Calculated properties

| crystal | symmetry | case | theory | remark | cell volume per atom [Å³/atom] | observed |
|---|---|---|---|---|---|---|
| Co5PdNi2 | R3m | - | SevenNet-l3i5 (machine-learned potential) | - | 12 | - |
| PdMnYGe2 | I-4m2 | - | PET-OMat-S (machine-learned potential) | - | 18 | - |
| C2H6Cd | P21/c | - | rVV10 | - | 10 | volume = 11.16 Å³/atom (150 K, diffraction) |
| V2WSiGe5 | P1 | -3.6% uniaxial strain along [010] | PET-MAD-S 1.6 (machine-learned potential) | - | 14 | - |
| rhombohedral graphite (C) | R-3m | pressure: 8 GPa | rev-vdW-DF2 | - | 8 | C (R-3m) at ambient pressure: volume = 8.74 Å³/atom (diffraction) |
| C9Si7 | P3m1 | - | SevenNet-l3i5 (machine-learned potential) | - | 10 | - |
| CoTaBaO6 | P312 | - | MACE-MPA-0 (machine-learned potential) | - | 15 | - |
| ZrCa2O4 | I4/mmm | - | PET-OMat-S (machine-learned potential) | - | 15 | - |
| Au2CuAlTe4 | C2 | - | GGA-PBEsol | - | 28 | - |
| K2Mg2SbBi | P4mm | - | GGA-PBEsol | - | 32 | - |
| Mo5Ni | Cmmm | - | r²SCAN | - | 15 | - |
| NiPt2Fe2Mn | P4/mmm | - | r²SCAN | not the ground state | 13 | - |
| HgP2 | P63/mmc | under biaxial strain of +2% in the (0001) plane | rev-vdW-DF2 | - | 23 | - |
| Cu3Au2YO6 | C2/m | - | MACE-MPA-0 (machine-learned potential) | - | 15 | - |
| BiSeCl | P21/m | - | vdW-DF2 | - | 33 | - |
| ordered CoPSe0.75S0.25 | R3 | under biaxial strain of +3% in the (11-20) plane | GGA-PBEsol | - | 14 | - |
| Cd3Sn2Se4Te | Imm2 | - | GGA-PBEsol | - | 32 | - |
| Mg2ScVO6 | R3 | - | GGA-PBEsol | - | 10 | - |
| Zn3SSeTe | Imm2 | +1.5% [010] uniaxial strain | Stillinger-Weber (force field) | - | 24 | - |
| CBrF3 | Cmc21 | - | rev-vdW-DF2 | - | 17 | CBrF3 (P21/c): volume = 17.63 Å³/atom (2 K, diffraction) |
| Ca2AlCrF10 | P-1 | - | MACE-MPA-0 (machine-learned potential) | - | 14 | - |
| TlScK2Cl6 | R3 | ordered R3 structure with 100% unlike-atom pairs | PET-OMat-S (machine-learned potential) | - | 33 | - |
| ZnCo2Zr | Fm-3m | - | LDA | - | 13 | - |
| SnAlPt2Ca | P4/nmm | - | r²SCAN | - | 20 | - |
| C22F14 | C2/m | pressure: 8 GPa | rVV10 | - | 10 | C22F14 (C2/m) at ambient pressure: volume = 12.50 Å³/atom (diffraction) |
| C6Al2Cl10N2S4 | P-1 | at 4.5 GPa | HSE06+D3 | - | 18 | C6Al2Cl10N2S4 (P-1) at ambient pressure: volume = 22.63 Å³/atom (293 K, diffraction) |
| TiSi2O6 | C222 | at 5 GPa | r²SCAN | - | 15 | - |
| NiPd3Ti2Ge3 | Amm2 | under biaxial strain of +3% in the (001) plane | r²SCAN | - | 16 | - |
| LaRu2GeSi | I4mm | - | GGA-PBEsol | - | 18 | - |
| CuCs2Cl3Br | I4mm | - | MACE-MPA-0 (machine-learned potential) | - | 34 | - |
| Sn4Pt | Ccce | -0.5% [100] uniaxial strain | HSE | - | 24 | unstrained Sn4Pt (Ccce): volume = 23.39 Å³/atom (diffraction) |
| Zn2Au2LaLi | C2/m | - | GGA-PBEsol | doubtful: it relaxed to a cell whose proportions differ from the given one's by over 8% | 19 | - |